crystal  space group  system  functional  remark  result  experiment
rock-salt InN  Fm-3m  -  GFN1-xTB (tight binding)  -  elastic Debye temperature 423.2 K  InN (P63mc): Debye temperature = 660 K (calorimetric, fit over narrow temperature range, heat capacity Debye fit)
ordered Ta0.5Nb0.5N  P2/m  -  PET-OMAD-S (machine-learned potential)  without LO-TO splitting  highest zone-center phonon frequency 631 cm-1  -
Bi2RuFeO6  R3  -  PBE  -  net magnetic moment 0.38 μB/atom  -
Cu (copper)  Fm-3m  -  r2SCAN  -  density of states within about 0.2 eV of the Fermi level 0.286 states/eV per atom; mean Fermi velocity 11.63 10⁵ m/s  -
CoCl2 (cobalt chloride)  -  two-dimensional crystal  r2SCAN  -  ionization energy 6.95 eV  -
zinc-blende aluminum phosphide  F-43m  +3% axial strain in the [001] direction  PBE  -  energy relative to the unstrained cell 5.121 meV/atom; uniaxial stress, positive in tension 2.735 GPa  -
WS2  P63/mmc  -  GFN1-xTB (tight binding)  -  volume 17.1 Å³/atom  volume = 17.68 Å³/atom (diffraction)
BiTe (bismuth monotelluride)  F-43m  -  PBE+D3(BJ)  -  density of states within about 0.2 eV of the Fermi level 0.840 states/eV per atom; mean Fermi velocity 6.073 10⁵ m/s; energy relative to the P-3m1 structure 506.3 meV/atom  -
monoclinic zirconia  -  (010) plane strained biaxially by -1%  PBE  -  lattice constant a 5.140 Å; lattice constant b 5.288 Å; lattice constant c 5.326 Å; density 5.735 g/cm³; mean distance to the nearest neighbour 2.099 Å; shortest distance from O to its first shell of neighbours 2.067 Å  ZrO2 (P21/c): a = 5.151, b = 5.212, c = 5.317 Å (high-resolution neutron powder diffraction, on the paper's own axes); unstrained ZrO2 (monoclinic, P21/c): density = 5.73 g/cm³
AgNaBr2  R-3m  -  PBEsol  -  volume 24.4 Å³/atom  -
ZrTi2Cd2Sn2  Fmmm  -  PBE  -  lattice constant a 5.718 Å; lattice constant b 10.01 Å; lattice constant c 10.15 Å; density 7.429 g/cm³; mean distance to the nearest neighbour 2.882 Å  -
Sc2InAlO6  R3  -  RPBE  -  volume 11.6 Å³/atom  -
SiTe3S  Cm  -  rev-vdW-DF2  -  formation energy 0.04 eV/atom  -
ordered Ta0.5Nb0.5Ru3  P4/mmm  -  PET-OMat-S (machine-learned potential)  without LO-TO splitting  highest zone-center phonon frequency 196 cm-1  -
ordered Si2.5Ge0.5N4  Pm  +1.2% axial strain in the [010] direction  LDA  -  mean electron effective mass 0.50 m_e  -
BiSbSe3  -  two-dimensional crystal, biaxial in-plane strain ε = +2.4%  LDA  -  calculated smallest direct gap 0.995 eV  -
V2SbTe  P-6m2  at the lattice parameters of Cr2SbTe  PBEsol  -  net magnetic moment 0.86 μB/atom  -
Cd3ZnSSe3  Pm  (001) plane strained biaxially by +1.6%  PBE  -  volume 27.7 Å³/atom  -
ordered NiGe0.5Si0.5  Pmm2  -  PW91  -  volume 12.6 Å³/atom  -
2H-silicon carbide  -  -  PBEsol  -  energy relative to the R3m structure 3.02 meV/atom  -
TaW  Cmmm  -  PBE  -  density 17.77 g/cm³; mean distance to the nearest neighbour 2.796 Å; lattice constant a 3.240 Å; lattice constant b 4.616 Å; lattice constant c 4.558 Å; mean distance from the Ta site to its 8 nearest neighbours 2.808 Å  -
In2SbF  P-6m2  under 2 GPa  rev-vdW-DF2  doubtful  density of states within about 0.2 eV of the Fermi level 0.417 states/eV per atom  -
SnWS3Se  P3m1  -  SevenNet-l3i5 (machine-learned potential)  doubtful: it includes the strain energy of another functional's geometry  formation energy -0.34 eV/atom  -
MoTe2  -  sheet  PBE  without LO-TO splitting  highest zone-center phonon frequency 284 cm-1  -
PtNiSi  F-43m  at 2.5 GPa  WC  -  density of states within about 0.2 eV of the Fermi level 0.588 states/eV per atom; mean Fermi velocity 6.840 10⁵ m/s  -
Heusler ScNi2In  -  -  LDA  -  volume 14.2 Å³/atom  -
Hf3Se5Te  -  sheet, -1.6% uniaxial strain along a shortest lattice vector  LDA  -  electron affinity 5.20 eV  -
SnSe (tin selenide)  -  two-dimensional crystal, biaxial in-plane strain ε = -1%  revPBE  -  ionization energy 4.30 eV  -
VPdNi  Imm2  -  RPBE  doubtful: it includes the strain energy of another functional's geometry  formation energy -0.21 eV/atom  -
GeSi4C4Sn  Imm2  (001) plane strained biaxially by +2%  LDA  doubtful  energy relative to the unstrained cell 9.252 meV/atom  -
InGaSTe  Pm  (001) plane strained biaxially by +2.4%  PBE  -  calculated band gap 0.79 eV  -
PtSTe  P3m1  under 0.5 GPa  r2SCAN+D3(BJ)  -  volume 20.6 Å³/atom  -